{"formula": "C1 Hf1 N1 V1", "sg": "P4/mmm", "case": "lattice parameters set to TiHfCN values", "xc": "RPBE", "remark": "doubtful", "maximum atom-resolved spin moment [μB]": 1.317}
{"formula": "AgCrS₂ (silver chromium disulfide)", "sg": "R3̄m", "case": "lattice parameters set to AuCrS₂ values", "xc": "DFT (PBE)", "maximum atom-resolved spin moment [μB]": 2.749, "experimental value": "unstrained AgCrS2 (R3m): ordered moment 2.66 μB (for Cr, 1.5 K, neutron powder diffraction)"}
{"formula": "Li₂MnF₆ (lithium hexafluoromanganate(IV))", "sg": "P4₂/mnm", "case": "ε_biax = -0.8% in the (001) plane", "xc": "DFT (PBEsol)", "maximum atom-resolved spin moment [μB]": 2.699, "strain-induced change in total energy [meV per atom]": 0.894, "average in-plane normal stress (+ tensile, − compressive) [GPa]": -1.019}
{"formula": "MnAg2Sn", "sg": "Fm-3m", "case": "on the lattice of MnRh2Sn", "xc": "DFT (PBE)", "maximum atom-resolved spin moment [μB]": 3.658}
{"formula": "Ge4 Mn1 Se2 Te3", "sg": "I4mm", "case": "+2% [001] uniaxial strain", "xc": "DFT (PBE)", "maximum atom-resolved spin moment [μB]": 4.246, "σ_uniaxial (tensile > 0) [GPa]": 1.133}
{"formula": "EuFe2PAs", "sg": "I4mm", "case": "-0.8% uniaxial strain along [100]", "xc": "r²SCAN+rVV10", "maximum atom-resolved spin moment [μB]": 6.438}
{"formula": "La1 O6 Ti2 Y1", "sg": "P3m1", "case": "lattice parameters set to LaYSc₂O₆ values", "xc": "WC", "maximum atom-resolved spin moment [μB]": 0.954}
{"formula": "In1 O10 Sr5 V2", "sg": "I4/mmm", "xc": "DFT (r2SCAN)", "maximum atom-resolved spin moment [μB]": 1.410}
{"formula": "Co1 Mg1 O2", "sg": "Cm", "xc": "DFT (PBEsol)", "remark": "not the ground state", "maximum atom-resolved spin moment [μB]": 2.561}
{"formula": "Al1 Cr3 Mg2 O8", "sg": "C2/m", "xc": "PBE+U", "maximum atom-resolved spin moment [μB]": 2.940}
{"formula": "Cd3 Cu1 O8 Zn4", "sg": "Cm", "xc": "hybrid DFT (HSE06)", "maximum atom-resolved spin moment [μB]": 0.759}
{"formula": "Fe1 O6 Sn1 Sr2", "sg": "P4/mmm", "xc": "DFT (PBEsol)", "maximum atom-resolved spin moment [μB]": 2.821}
{"formula": "Hf1 Se8 Ti2 Zr1", "sg": "Pmm2", "xc": "DFT (r2SCAN)", "maximum atom-resolved spin moment [μB]": 0.530}
{"formula": "NaSrCo2F7", "sg": "Imma", "xc": "PBE+U", "maximum atom-resolved spin moment [μB]": 2.790}
{"formula": "F7 Mn2 O5 V2", "sg": "C2", "xc": "PBE+U", "maximum atom-resolved spin moment [μB]": 3.640}
{"formula": "O7 Ru1 Sr3 V1", "sg": "I4mm", "xc": "DFT (r2SCAN)", "maximum atom-resolved spin moment [μB]": 0.820}
{"formula": "CdMn2ZnTe4", "sg": "Cm", "case": "-1% biaxial strain in the (001) plane", "xc": "DFT (PBE)", "maximum atom-resolved spin moment [μB]": 4.792}
{"formula": "AgCoVO4", "sg": "Pnma", "xc": "DFT (r2SCAN)", "maximum atom-resolved spin moment [μB]": 2.680}
{"formula": "MnPS₃ (manganese phosphorus trisulfide)", "sg": "C2/m", "xc": "MS2", "maximum atom-resolved spin moment [μB]": 4.222, "experimental value": "ordered moment 4.43 μB (for Mn, by neutron diffraction)"}
{"formula": "CoP₂O₆ (cobalt metaphosphate)", "sg": "C2/c", "xc": "DFT (r2SCAN)", "maximum atom-resolved spin moment [μB]": 2.668}
{"formula": "Fe1 La2 Li1 O6", "sg": "R3̄", "xc": "WC+U", "maximum atom-resolved spin moment [μB]": 2.688}
{"formula": "Mg2 Mn1 O4", "sg": "Pbam", "xc": "DFT (r2SCAN)", "maximum atom-resolved spin moment [μB]": 2.940}
{"formula": "Ag3 Co1 F6", "sg": "R3̄", "xc": "DFT (r2SCAN)", "maximum atom-resolved spin moment [μB]": 3.160}
{"formula": "AlB2-type erbium disilicide", "case": "ε_biax = -2% in the (0001) plane", "xc": "DFT (PBEsol)", "maximum atom-resolved spin moment [μB]": 2.395, "average in-plane normal stress (+ tensile, − compressive) [GPa]": -4.717}